formula	space group	case	functional	remark	highest zone-center phonon frequency [cm⁻¹]	experimental value
ordered Ti₀.₇₅Hf₀.₂₅Al₂	P3m1	-	MACE-MPA-0 (machine-learned potential)	without LO-TO splitting	483	-
LaInSe₂	R3m	-	DFT-r2SCAN	without LO-TO splitting	153	-
ordered Ba₂PI₀.₅Br₀.₅	P2/m	-	PET-MAD-S 1.6 (machine-learned potential)	without LO-TO splitting	220	-
Mn₂CoAl	F4̄3m	-3% isotropic strain within the (110) plane	DFT-r2SCAN	doubtful: the run may have ended in a false, metastable or unconverged electronic or spin state; without LO-TO splitting	386	-
α-Sr₂VO₄	-	+1% isotropic strain within the (001) plane	DFT-r2SCAN	without LO-TO splitting	542	unstrained Sr2VO4 (I4/mmm): highest zone-centre phonon 605 cm⁻¹ (polycrystal, 280 K, Lorentz fit to infrared reflectivity)
PoGa₂S₄	I4/m	+3.6% isotropic strain within the (001) plane	DFT-PBEsol	without LO-TO splitting	391	-
Cs₂TiF₆	P3̄m1	-	DFT-r2SCAN	doubtful: two programs disagree under PBEsol; without LO-TO splitting	589	-
Al3InSe4	Pm-3m	+1.6% uniaxial strain along [110]	DFT-r2SCAN	without LO-TO splitting	185	-
BaAg2SnS4	I222	-2.4% uniaxial strain along [010]	DFT-PBEsol	without LO-TO splitting	344	-
ordered Ba₀.₅Ca₀.₅FBr	P4mm	-	DFT-PBEsol	without LO-TO splitting	286	-
inverse spinel MgGa₂O₄	Imma	-	DFT-r2SCAN	without LO-TO splitting	734	MgGa2O4 (alloy, Fd-3m): highest zone-centre phonon 752.2 cm⁻¹ (Raman)
RhAl₄	R3̄m	-	DFT-r2SCAN	without LO-TO splitting	386	-